Task: estimate the DFT-PBE result for orthorhombic Cd1 La1 Li1 P2 in Pmmm (under an applied pressure of 10 GPa).
Answer: density of states within about 0.2 eV of the Fermi energy 0.205 states/eV per atom

Q: What does revPBE give for delta-AuSn in P63/mmc?
A: The density of states within about 0.2 eV of the Fermi energy is 0.342 states/eV per atom and the average Fermi velocity is 11.23 10⁵ m/s.

Task: estimate the DFT (LDA) result for orthorhombic As2 Ta1 W1 in Pmm2 (under uniaxial strain of -0.5% in the [001] direction).
Answer: density of states within about 0.2 eV of the Fermi energy 0.394 states/eV per atom and average Fermi velocity 4.669 10⁵ m/s

Q: What does DFT-PBE give for L21 FeCo2Si (remark: doubtful)?
A: The density of states within about 0.2 eV of the Fermi energy is 0.815 states/eV per atom and the near-E_F spin polarization is -55.42 %.

Q: What does r2SCAN+rVV10 give for cubic Au1 Cu2 In1 in F-43m (constrained to the AuCu2Ti lattice)?
A: The density of states within about 0.2 eV of the Fermi energy is 0.242 states/eV per atom and the average Fermi velocity is 13.66 10⁵ m/s.

Task: estimate the DFT-r2SCAN result for cubic Ba1 O3 Ta1 in Pm-3m (biaxially strained by -2% in the (111) plane).
Answer: density of states within about 0.2 eV of the Fermi energy 0.226 states/eV per atom, E(ε) − E(0) 11.44 meV atom⁻¹ and average in-plane stress (σ_xx + σ_yy)/2 (tensile > 0) -6.529 GPa

Q: What does SCAN give for orthorhombic Ge2 Mn1 Ni2 in Cmcm (remark: doubtful)?
A: The density of states within about 0.2 eV of the Fermi energy is 1.246 states/eV per atom.

Q: What does DFT-PBEsol give for a nanosheet of P2 Te4 Ti3 Zr1 (+1.5% equibiaxial in-plane strain)?
A: The density of states within about 0.2 eV of the Fermi energy is 0.411 states/eV per atom, the E(ε) − E(0) is 4.244 meV atom⁻¹ and the mean normal membrane stress (tension positive) is 2.152 N/m.

Task: estimate the DFT-PBEsol result for monoclinic Ni1 Pd1 Pt2 Si4 in Pm (biaxially strained by +0.75% in the (001) plane).
Answer: density of states within about 0.2 eV of the Fermi energy 0.254 states/eV per atom, E(ε) − E(0) 1.260 meV atom⁻¹ and average in-plane stress (σ_xx + σ_yy)/2 (tensile > 0) 2.028 GPa

Task: estimate the rev-vdW-DF2 result for trigonal As1 B2 N1 in P-3m1.
Answer: density of states within about 0.2 eV of the Fermi energy 0.248 states/eV per atom

Task: estimate the DFT-PBE result for rhombohedral BiFeO3 in R3c (-1.5% biaxial strain in the (0001) plane) (remark: not the ground state; doubtful).
Answer: density of states within about 0.2 eV of the Fermi energy 0.624 states/eV per atom

Task: estimate the DFT-r2SCAN result for cubic palladium (Pd) in Fm-3m (under an applied pressure of 1.5 GPa).
Answer: density of states within about 0.2 eV of the Fermi energy 2.055 states/eV per atom, average Fermi velocity 2.948 10⁵ m/s and melting point 1631 K
As measured, Pd (fcc, Fm-3m) at ambient pressure has a melting point of 1550 °C, or 1823 K.

Task: estimate the DFT-PBEsol result for tetragonal Co5 Ni1 Ru2 in P4/mmm.
Answer: density of states within about 0.2 eV of the Fermi energy 1.330 states/eV per atom, near-E_F spin polarization -28.78 % and largest single-site spin moment (m_max) 1.605 μB

Task: estimate the DFT-r2SCAN result for rutile-type iridium oxide (under an applied pressure of 8 GPa).
Answer: density of states within about 0.2 eV of the Fermi energy 0.452 states/eV per atom

Task: estimate the DFT-PBEsol result for L10 NiFe in P4/mmm (-4.5% biaxial strain in the (001) plane).
Answer: density of states within about 0.2 eV of the Fermi energy 0.760 states/eV per atom, average Fermi velocity 3.986 10⁵ m/s, near-E_F spin polarization -19.28 %, largest single-site spin moment (m_max) 2.339 μB, E(ε) − E(0) 46.81 meV atom⁻¹ and average in-plane stress (σ_xx + σ_yy)/2 (tensile > 0) -17.06 GPa
Measurements on unstrained NiFe (alloy, Fm-3m) find an ordered moment of 2.6 μB (for Fe, neutron diffuse scattering).

Task: estimate the DFT-PBEsol result for cubic Co1 Cr1 Ru1 Si1 in F-43m.
Answer: density of states within about 0.2 eV of the Fermi energy 0.572 states/eV per atom, average Fermi velocity 1.978 10⁵ m/s, near-E_F spin polarization 99.44 %, Hill shear modulus 79.22 GPa, Young's modulus (Voigt–Reuss–Hill average) 215.8 GPa and elastic tensor component C11 309.2 GPa

Task: estimate the DFT-PBE result for Mn2NiCuSb2 in R3m.
Answer: density of states within about 0.2 eV of the Fermi energy 0.344 states/eV per atom, near-E_F spin polarization 4.83 % and largest single-site spin moment (m_max) 3.983 μB

Q: What does PW91 give for D022 niobium trialuminide (under uniaxial strain of +3.6% in the [001] direction)?
A: The density of states within about 0.2 eV of the Fermi energy is 0.149 states/eV per atom, the E(ε) − E(0) is 15.62 meV atom⁻¹ and the uniaxial tensile stress (negative in compression) is 8.442 GPa.

Q: What does DFT-PBEsol give for cubic gold monosulfide (AuS) in F-43m?
A: The density of states within about 0.2 eV of the Fermi energy is 0.756 states/eV per atom, the average Fermi velocity is 5.616 10⁵ m/s, the Hill shear modulus is 6.90 GPa, the Young's modulus (Voigt–Reuss–Hill average) is 20.19 GPa, the total energy per atom referenced to the wurtzite (B4) structure is 0.85 meV atom⁻¹ and the ν_H is 0.463.

Task: estimate the DFT (LDA) result for L10 iron platinum.
Answer: density of states within about 0.2 eV of the Fermi energy 0.664 states/eV per atom, average Fermi velocity 5.046 10⁵ m/s, near-E_F spin polarization -36.40 % and largest single-site spin moment (m_max) 2.820 μB
In experiments on it, the ordered moment is 2.8 μB (for Fe, by neutron diffraction, on a bulk sample).

Q: What does DFT (LDA) give for B2 CoFe in Pm-3m?
A: The density of states within about 0.2 eV of the Fermi energy is 0.646 states/eV per atom, the average Fermi velocity is 3.700 10⁵ m/s, the near-E_F spin polarization is -53.14 % and the largest single-site spin moment (m_max) is 2.875 μB.
Experiment gives it an ordered moment of 2.9 μB (for Fe).

Q: What does DFT-r2SCAN give for orthorhombic Fe2 Ni1 Pt1 in Pmm2 (biaxially strained by -0.5% in the (010) plane)?
A: The density of states within about 0.2 eV of the Fermi energy is 0.807 states/eV per atom, the average Fermi velocity is 3.249 10⁵ m/s, the near-E_F spin polarization is -65.51 % and the largest single-site spin moment (m_max) is 3.017 μB.

Q: What does DFT (LDA) give for hexagonal C1 Li6 Se1 in P-6m2?
A: The density of states within about 0.2 eV of the Fermi energy is 0.105 states/eV per atom.

Q: What does DFT-PBE give for TaWN2 in P-6m2 (on the lattice of TaNbN2)?
A: The density of states within about 0.2 eV of the Fermi energy is 0.452 states/eV per atom and the average Fermi velocity is 5.158 10⁵ m/s.